Calculated properties

1. trigonal ordered In0.5Al0.5P0.5As0.5 (space group No. 156): PET-OMAD-S (machine-learned potential) (remark: without LO-TO splitting) ω_max(Γ) 378 1/cm
2. rhombohedral ZnGeN2 (space group No. 160), biaxially strained by -1.6% in the (0001) plane: PET-OMAD-S (machine-learned potential) (remark: without LO-TO splitting) ω_max(Γ) 776 1/cm; vs measured: unstrained ZnGeN2 (Pna21): highest zone-centre phonon = 785.9 cm⁻¹ (single crystal, polarized micro-Raman)
3. orthorhombic Ba3HfZr2O9 (space group No. 65): MACE-MPA-0 (machine-learned potential) (remark: without LO-TO splitting) ω_max(Γ) 739 1/cm
4. Hf2Zr2Si3Ge (space group Pm): SevenNet-l3i5 (machine-learned potential) (remark: without LO-TO splitting) ω_max(Γ) 366 1/cm
5. α-GeTe (space group No. 160), [0001] axis strained uniaxially by +2.4%: RPBE (remark: without LO-TO splitting) ω_max(Γ) 155 1/cm; vs measured: unstrained GeTe (rhombohedral ferroelectric, R3m): highest zone-centre phonon = 127 cm⁻¹ (Raman scattering)
6. monoclinic ordered ScTa0.5Nb0.5O4 (space group No. 3): SevenNet-0 (machine-learned potential) (remark: without LO-TO splitting) ω_max(Γ) 782 1/cm
7. tetragonal Ba2HfPbO6 (space group No. 123): MACE-MPA-0 (machine-learned potential) (remark: without LO-TO splitting) ω_max(Γ) 645 1/cm
8. TiAu2 (space group I4/mmm), +1.6% biaxial strain in the (001) plane, other dimensions held: GGA-PBEsol (remark: without LO-TO splitting) ω_max(Γ) 217 1/cm
9. monoclinic Ta2O5 (space group No. 11): CHGNet 0.3.0+D3(BJ) (machine-learned potential) (remark: without LO-TO splitting) ω_max(Γ) 912 1/cm
10. monoclinic Pt2PdNiSi4 (space group No. 6): MACE-MPA-0 (machine-learned potential) (remark: without LO-TO splitting) ω_max(Γ) 387 1/cm
11. orthorhombic CsAgO (space group No. 63): GGA-PBEsol (remark: without LO-TO splitting) ω_max(Γ) 520 1/cm
12. hexagonal Na3Sb (space group P63/mmc), +1.5% biaxial strain in the (0001) plane: PBE+D3(BJ) (remark: without LO-TO splitting) ω_max(Γ) 210 1/cm